crystal & space group & system & theory & remark & result & observed \\
\hline
trigonal ordered Mg0.25Cd0.5Zn0.25S & P3m1 & - & GGA-PBEsol & - & frequency of the lowest Γ-point optical mode (negative values denote imaginary frequencies) 33.33 cm^-1; mean clamped-ion dielectric constant 5.596; direction-averaged n(0) 2.365 & - \\
trigonal SnIn6Au2 & P-3m1 & P3m1-type order, 17% pairs of dissimilar atoms & LAK & doubtful: it includes the strain energy of another functional's geometry & energy difference ΔE with respect to the P-3m1 arrangement having 33% dissimilar-atom pairs -3.504 meV/atom & - \\
orthorhombic Cu2Li2NCl & Immm & (010)-plane biaxial strain: +0.5% & GGA-PBEsol & - & cell volume per atom 16.0 Å³/atom & - \\
BaZnOS & Cmcm & -1% uniaxial strain along [100] & r²SCAN+D3(BJ)-ATM & - & calculated VBM–CBM gap 2.68 eV & unstrained BaZnOS (Cmcm): band gap = 3.9 eV (powder, diffuse reflectance) \\
monoclinic barium bismuth oxide & C2/m & - & r²SCAN & - & shortest interatomic distance involving Bi 2.132 angstrom & - \\
NbTaPdS6 & - & 2D sheet & GGA-PBE & - & work function Φ 5.61 eV & - \\
InBN2 & P3m1 & - & GGA-PBE & - & cell volume per atom 10.7 Å³/atom & - \\
tetragonal CuInO & P4222 & - & r²SCAN & - & cell parameter a 6.943 angstrom; unit-cell parameter c 4.415 angstrom; calculated density 6.066 g/cm^3; average nearest-neighbour interatomic distance 1.986 angstrom & - \\
orthorhombic ordered YPt4Ga0.5Al0.5 & Cmmm & - & PET-OMat-S (machine-learned potential) & - & isotropic shear modulus μ (Hill approximation) 51.64 GPa; VRH Young's modulus 140.0 GPa & - \\
Au4In3Sn & Pmm2 & -2.4% uniaxial strain along [001] & GGA-PBE & - & cell volume per atom 22.0 Å³/atom & - \\
tetragonal Al2CoTa & I4/mmm & - & PET-OMat-S (machine-learned potential) & not the ground state & second-order elastic constant C44 51.52 GPa; isotropic Poisson ratio (VRH) 0.381 & - \\
TlGaTi2S6 & Pmm2 & -0.8% biaxial strain in the (001) plane & GGA-PBEsol & doubtful & cell volume per atom 23.1 Å³/atom & - \\
trigonal ordered In0.25Ga0.75S & P3m1 & (0001) plane strained biaxially by +2%, remaining dimensions unchanged & vdW-DF-cx & - & orientationally averaged effective hole mass (harmonic average) 0.417 m₀ & - \\
monoclinic H4MnO2Br2 & C2/m & - & GGA-PBEsol & not the ground state; doubtful & effective mass of electrons 1.92 m₀ & - \\
monoclinic GaInO3 & Cm & -2.4% [010] uniaxial strain & HSE03 & - & calculated minimum direct energy gap 2.644 eV & unstrained GaInO3 (β-Ga2O3 type, C2/m): band gap = 3.3 eV (approximate) \\
rock-salt LuBi & Fm-3m & - & PBEsol+D3(BJ) & - & cell volume per atom 27.6 Å³/atom & - \\
orthorhombic AlIn2N3 & Imm2 & -3.6% [001] uniaxial strain & GGA-PBEsol & - & cell volume per atom 13.5 Å³/atom & - \\
monoclinic AlIn2ScO6 & Cm & (010)-plane biaxial strain: +1% & DFT-LDA & - & cell volume per atom 11.6 Å³/atom & - \\
zirconium(IV) telluride & - & 2D sheet & GGA-PBEsol & - & cell parameter a 3.876 angstrom; average nearest-neighbour interatomic distance 2.882 angstrom; thickness between the outermost atoms 3.633 angstrom & - \\
orthorhombic Ni3Ru3Fe2 & Pmmm & - & PET-OMat-S (machine-learned potential) & - & compression modulus 212 GPa & - \\
B-tantalum(V) oxide & - & - & GGA-PBEsol & - & ΔHf -2.91 eV/atom & Ta2O5 (phase not stated): formation enthalpy = -2100 kJ/mol (298 K) \\
Ba2HfZrO6 & P4/mmm & at 4.5 GPa & GGA-PBEsol & without LO-TO splitting & maximum zone-center phonon frequency (no LO-TO splitting) 766 cm^-1 & - \\
SrCoCO2 & P4/mmm & - & PET-OMat-S (machine-learned potential) & - & isotropic shear modulus μ (Hill approximation) 37.18 GPa; VRH Young's modulus 101.5 GPa; second-order elastic constant C11 191.1 GPa; second-order elastic constant C12 109.3 GPa; second-order elastic constant C13 36.81 GPa; second-order elastic constant C33 400.0 GPa & - \\
β-SrSi2 & I41/amd & +1.5% biaxial strain in the (001) plane, other dimensions held & GGA-PBE & - & DOS near EF (about ±0.2 eV) 0.311 states/eV per atom; E(ε) − E(0) 3.391 meV/atom; half-trace of the in-plane stress tensor (compression negative) 1.580 GPa & - \\